DFT results

Q: What does GFN1-xTB (tight binding) give for Pb5STe2Se2 [Imm2] (+0.5% uniaxial strain along [010])?
A: The volume is 27.3 Å³ per atom.

Task: estimate the BEEF-vdW result for Ta6PdPt [Pm-3] (-1.6% uniaxial strain along [111]).
Answer: volume 17.5 Å³ per atom

Q: What does PET-OMat-S (machine-learned potential) give for CoSn [P21/c]?
A: The volume is 15.9 Å³ per atom.

Q: What does r²SCAN give for W2Si3Ge [Amm2]?
A: The volume is 13.8 Å³ per atom.

Q: What does r²SCAN give for LiNaBi2Se4 [P2/m]?
A: The volume is 25.7 Å³ per atom.

Q: What does PBEsol give for Cs2CrClBr5 [I4mm] (spins alternating (101) planes)?
A: The volume is 31.6 Å³ per atom.

Task: estimate the PBEsol result for Ti3Pd2PtIn3 [P-62m] (+2.4% uniaxial strain along [0001]).
Answer: volume 17.3 Å³ per atom

Q: What does vdW-DF-C09 give for NaCuIn2Se4 [C2]?
A: The volume is 27.6 Å³ per atom.

Q: What does PBEsol give for Ta3Nb5N8 [P3m1]?
A: The volume is 10.6 Å³ per atom.

Q: What does GAM give for BiNiO3 [R3c]?
A: The volume is 12.3 Å³ per atom.

Q: What does MACE-MPA-0 (machine-learned potential) give for YbPt5 [P6/mmm] (+0.8% uniaxial strain along [0001])?
A: The volume is 18.5 Å³ per atom.

Q: What does r2SCAN+D3(BJ) give for Ga2Al2Se3S [P3m1] (at 1 GPa)?
A: The volume is 23.1 Å³ per atom.

Q: What does PBEsol give for BeHgSi2N4 [C222]?
A: The volume is 14.9 Å³ per atom.

Task: estimate the LDA result for HfClI3 [P63mc].
Answer: volume 39.5 Å³ per atom

Measurements on unstrained TiPt (Pm-3m) find a volume of 16.26 Å³/atom (diffraction).
Q: What does SG4 give for B19 TiPt [Pmma] (+4.5% uniaxial strain along [010])?
A: The volume is 15.4 Å³ per atom.

Task: estimate the PBEsol result for InAl3N2As2 [R3m].
Answer: volume 17.4 Å³ per atom